DFT results

Formula; Space group; Case; experiment; Theory; Remark; Result
HgZn₃S₂Se₂; P3m1; -; -; DFT-PBEsol; -; "second-order elastic constant C13 43.36 GPa; second-order elastic constant C33 122.3 GPa; second-order elastic constant C44 22.09 GPa; Poisson's ratio (Voigt–Reuss–Hill average) 0.329; longitudinal sound velocity vl (polycrystalline) 4.157 km s⁻¹; shear sound speed (polycrystalline) 2.097 km s⁻¹"
InGa5AlSb7; R3m; -; -; DFT-r2SCAN; without LO-TO splitting; highest optical phonon frequency at Γ 322 cm^-1
InAl₄N₅; Imm2; -; -; DFT-PBEsol; -; "direction-averaged hole mass mh (harmonic mean) 1.084 m0; isotropic shear modulus μ (Hill approximation) 102.2 GPa; Young's modulus (Voigt–Reuss–Hill average) 259.2 GPa; Poisson's ratio (Voigt–Reuss–Hill average) 0.268; empirically predicted hardness HV 15.44 GPa"
SnPtS2Te2; P2/m; -; -; rVV10; doubtful: it relaxed to a cell whose proportions differ from the given one's by over 8%; bulk modulus B0 39 GPa
Li₂PbGeCl₆; R3; -; -; HISS; -; bulk modulus B0 13 GPa
MgZnO₂; P3m1; +1.5% uniaxial deformation along [0001]; MgZnO2 (alloy, P63mc): band gap 4.5 eV (film); vdW-DF-cx; -; calculated smallest direct gap 1.803 eV
CsRbH2; R3m; -; -; MACE-MPA-0 (machine-learned potential); -; "second-order elastic constant C44 8.60 GPa; Poisson's ratio (Voigt–Reuss–Hill average) 0.264; longitudinal sound velocity vl (polycrystalline) 2.873 km s⁻¹; shear sound speed (polycrystalline) 1.628 km s⁻¹; Debye temperature from elastic constants 175.4 K"
ZnSiN₂; I4̄2d; at 10 gigapascals; -; GW (G0W0@r²SCAN); -; calculated smallest direct gap 4.985 eV
Hf3NbRh2; P4/mmm; -; -; DFT-PBEsol; without LO-TO splitting; highest optical phonon frequency at Γ 214 cm^-1
K₃MgCoBiO₆; C2; -; -; PET-OMat-S (machine-learned potential); -; lowest q = 0 optical phonon frequency ν_opt (minus sign if imaginary) 103.1 cm^-1
ScY₂AlN₄; P2/m; -; -; DFT-PBEsol; -; lowest q = 0 optical phonon frequency ν_opt (minus sign if imaginary) 49.46 cm^-1
TaSn₃S₅Se₃; Pm; at the lattice parameters of VSn₃S₅Se₃; -; rVV10; -; mean density of states in a window of roughly ±0.4 eV centred on EF 0.206 states/eV per atom
B₄AlPSb₄; R3m; -; -; DFT-HSE06; -; mean density of states in a window of roughly ±0.2 eV centred on EF 0.118 states/eV per atom
GdTaO₄; P2/c; under +4.5% shear between [010] and [100]; -; DFT-HSE06; -; "largest atomic spin magnetic moment 6.939 Bohr magnetons; ΔE vs. the undeformed cell 5.792 meV/atom; shearing stress 3.240 GPa"
IrSnTe; P2₁/c; -4.5% biaxial (001) strain at constant perpendicular cell length; -; HISS+SOC; -; "calculated smallest direct gap 1.307 eV; ΔE vs. the undeformed cell 105.2 meV/atom; average of the two in-plane principal stresses (tension taken as positive) -18.91 GPa"
BeRuTi₂; P4/mmm; -; -; DFT (LDA); doubtful: it includes the strain energy of another functional's geometry; BeTi–RuTi mixing energy (Pm3̄m endmembers as reference) 49.86 meV/atom
InGaSn₂; P4/mmm; -; -; DFT-PBEsol; -; E_f 0.0 eV/atom
Pd₅PtGe₃; Amm2; -; -; DFT (LDA); -; calculated energy gap 0.0 eV
Y₃As₂Bi; P3̄m1; -1.6% isotropic strain within the (0001) plane; -; DFT-HSE06; -; "mean density of states in a window of roughly ±0.2 eV centred on EF 0.163 states/eV per atom; ΔE vs. the undeformed cell 4.604 meV/atom; average of the two in-plane principal stresses (tension taken as positive) -1.798 GPa"
Cu₂ZnSiS₄; Pmn2₁; +2.25% uniaxial deformation along [001]; unstrained Cu2ZnSiS4 (wurtz-stannite, Pmn21): smallest direct gap 3.32 eV (300 K); evGW0@r²SCAN; -; calculated smallest direct gap 2.395 eV
CdNbNi₂; P4/mmm; -; -; DFT-r2SCAN; doubtful; mean Fermi speed 3.795 10⁵ m/s
MoNi₂; C2/c; -; -; SOGGA; -; average volume per atom 12 A^3/atom
rhombohedral double perovskite Ba₂BiTaO₆; -; -; Ba2BiTaO6 (R-3): band gap 3.2 eV (film, 40 nm, optical absorption); DFT-HSE06; -; calculated energy gap 3.6 eV
KCdSbBr₆; P312; -; -; DFT-r2SCAN; -; highest Γ-point phonon frequency of the simulation cell 172.9 cm^-1